Within r2SCAN, tetragonal Pd₄S (space group P4̄2₁c, No. 114) is found to have a frequency-pressure slope of the highest phonon mode of 3.0 cm-1/GPa, a mode gamma of the highest-energy phonon of 1.50, a γ_min for phonon modes with ω ≥ 50 cm-1 of 1.5 and a bulk modulus (K) of 156 GPa. Within r2SCAN, CsCl-type InRh is found to have a frequency-pressure slope of the highest phonon mode of 2.7 cm-1/GPa, a mode gamma of the highest-energy phonon of 2.65, a γ_min for phonon modes with ω ≥ 50 cm-1 of 2.65 and a bulk modulus (K) of 171 GPa. monoclinic Sn₂Zn₂Sr (space group P2₁/m, No. 11) was studied in r2SCAN, where its frequency-pressure slope of the highest phonon mode equals 6.7 cm-1/GPa, its mode gamma of the highest-energy phonon equals 1.76, its γ_min for phonon modes with ω ≥ 50 cm-1 equals 1.4 and its bulk modulus (K) equals 53 GPa. tetragonal Sn₂CdBeAs₄ (space group I4̄, No. 82) was studied in r²SCAN+rVV10, where its frequency-pressure slope of the highest phonon mode equals 14.1 cm-1/GPa, its mode gamma of the highest-energy phonon equals 1.86, its γ_min for phonon modes with ω ≥ 50 cm-1 equals -1.5 and its bulk modulus (K) equals 64 GPa. Within r2SCAN, hexagonal InPtSc (space group P6̄2m, No. 189) is found to have a frequency-pressure slope of the highest phonon mode of 2.9 cm-1/GPa, a mode gamma of the highest-energy phonon of 1.52, a γ_min for phonon modes with ω ≥ 50 cm-1 of 1.0 and a bulk modulus (K) of 117 GPa. Within r2SCAN, B2 OsZr is found to have a frequency-pressure slope of the highest phonon mode of 2.0 cm-1/GPa, a mode gamma of the highest-energy phonon of 2.39, a γ_min for phonon modes with ω ≥ 50 cm-1 of 2.39 and a bulk modulus (K) of 218 GPa. Measurements on CrLiO2 (R-3m) find a bulk modulus of 161 GPa. Within r²SCAN+U, layered CrLiO₂ is found to have a frequency-pressure slope of the highest phonon mode of 2.9 cm-1/GPa, a mode gamma of the highest-energy phonon of 0.67, a γ_min for phonon modes with ω ≥ 50 cm-1 of 0.67 and a bulk modulus (K) of 136 GPa. Within r2SCAN, FeB-type NiY is found to have a frequency-pressure slope of the highest phonon mode of 2.1 cm-1/GPa, a mode gamma of the highest-energy phonon of 0.91, a γ_min for phonon modes with ω ≥ 50 cm-1 of 0.6 and a bulk modulus (K) of 81 GPa. Within r2SCAN, monoclinic NbCuO₃ (space group C2/m, No. 12) is found to have a frequency-pressure slope of the highest phonon mode of -1.9 cm-1/GPa, a mode gamma of the highest-energy phonon of -0.08 and a bulk modulus (K) of 38 GPa. Within r2SCAN, monoclinic Ti₃O₃N₂ (space group Cm, No. 8) is found to have a frequency-pressure slope of the highest phonon mode of 4.4 cm-1/GPa, a mode gamma of the highest-energy phonon of 1.15, a γ_min for phonon modes with ω ≥ 50 cm-1 of -1.5 and a bulk modulus (K) of 203 GPa. Ba3MnNb2O9 (space group P-3m1) was studied in r²SCAN+U, where its frequency-pressure slope of the highest phonon mode equals 6.3 cm-1/GPa, its mode gamma of the highest-energy phonon equals 1.15, its γ_min for phonon modes with ω ≥ 50 cm-1 equals 0.0 and its bulk modulus (K) equals 142 GPa. rutile MoO₂ was studied in r²SCAN+U, where its frequency-pressure slope of the highest phonon mode equals 5.8 cm-1/GPa, its mode gamma of the highest-energy phonon equals 2.43, its γ_min for phonon modes with ω ≥ 50 cm-1 equals -4.6 and its bulk modulus (K) equals 242 GPa. CrMnAs (space group P4/nmm) was studied in r2SCAN, where its frequency-pressure slope of the highest phonon mode equals 4.8 cm-1/GPa, its mode gamma of the highest-energy phonon equals 1.28, its γ_min for phonon modes with ω ≥ 50 cm-1 equals 1.1 and its bulk modulus (K) equals 69 GPa. tetragonal Cr₂SrP₂ (space group I4/mmm, No. 139) was studied in r2SCAN, where its frequency-pressure slope of the highest phonon mode equals 5.3 cm-1/GPa, its mode gamma of the highest-energy phonon equals 0.98, its γ_min for phonon modes with ω ≥ 50 cm-1 equals 0.83 and its bulk modulus (K) equals 64 GPa. Measurements on Sn2La2O7 (Fd-3m) find a bulk modulus of 190 GPa (polycrystal, ultrasonic resonance). Within r2SCAN, cubic Sn₂La₂O₇ (space group Fd3̄m, No. 227) is found to have a frequency-pressure slope of the highest phonon mode of 5.9 cm-1/GPa, a mode gamma of the highest-energy phonon of 1.49, a γ_min for phonon modes with ω ≥ 50 cm-1 of 0.6 and a bulk modulus (K) of 173 GPa. hexagonal RuTiP (space group P6̄2m, No. 189) was studied in r2SCAN, where its frequency-pressure slope of the highest phonon mode equals 4.1 cm-1/GPa, its mode gamma of the highest-energy phonon equals 2.34, its γ_min for phonon modes with ω ≥ 50 cm-1 equals 1.35 and its bulk modulus (K) equals 234 GPa. As measured, NiSi (Pmmn) has a bulk modulus of 162 GPa (powder, 300 K, diamond anvil cell XRD to 44 GPa). NiSi (space group Pmmn) was studied in r2SCAN, where its frequency-pressure slope of the highest phonon mode equals 3.1 cm-1/GPa, its mode gamma of the highest-energy phonon equals 1.31, its γ_min for phonon modes with ω ≥ 50 cm-1 equals 1.03 and its bulk modulus (K) equals 173 GPa. Within r2SCAN, Mg3MnNi2 (space group Fd-3m) is found to have a frequency-pressure slope of the highest phonon mode of 4.9 cm-1/GPa, a mode gamma of the highest-energy phonon of 1.21, a γ_min for phonon modes with ω ≥ 50 cm-1 of 0.8 and a bulk modulus (K) of 75 GPa. Within r2SCAN, Heusler Ni2ZrIn (space group Fm-3m) is found to have a frequency-pressure slope of the highest phonon mode of 2.6 cm-1/GPa, a mode gamma of the highest-energy phonon of 1.97, a γ_min for phonon modes with ω ≥ 50 cm-1 of 1.97 and a bulk modulus (K) of 153 GPa. When Mo2ZrO8 (C2/m) is measured, the bulk modulus is 19.1 GPa (δ). Within r²SCAN+rVV10, monoclinic Mo₂ZrO₈ (space group C2/m, No. 12) is found to have a frequency-pressure slope of the highest phonon mode of -2.1 cm-1/GPa, a mode gamma of the highest-energy phonon of -0.04 and a bulk modulus (K) of 21 GPa. MgZnSeS (space group R3m) was studied in r2SCAN, where its frequency-pressure slope of the highest phonon mode equals 9.2 cm-1/GPa, its mode gamma of the highest-energy phonon equals 1.64, its γ_min for phonon modes with ω ≥ 50 cm-1 equals -1.5 and its bulk modulus (K) equals 62 GPa. rhombohedral Sr₆ScAlB₆O₁₈ (space group R3̄, No. 148) was studied in r2SCAN, where its frequency-pressure slope of the highest phonon mode equals 5.9 cm-1/GPa, its mode gamma of the highest-energy phonon equals 0.43, its γ_min for phonon modes with ω ≥ 50 cm-1 equals -0.07 and its bulk modulus (K) equals 98 GPa. Within r2SCAN, orthorhombic perovskite TmLaO₃ is found to have a frequency-pressure slope of the highest phonon mode of 5.7 cm-1/GPa, a mode gamma of the highest-energy phonon of 1.40, a γ_min for phonon modes with ω ≥ 50 cm-1 of 0.3 and a bulk modulus (K) of 155 GPa. BaTe2 (space group I4/mcm) was studied in r²SCAN+rVV10, where its frequency-pressure slope of the highest phonon mode equals 3.7 cm-1/GPa, its mode gamma of the highest-energy phonon equals 0.68, its γ_min for phonon modes with ω ≥ 50 cm-1 equals 0.61 and its bulk modulus (K) equals 33 GPa.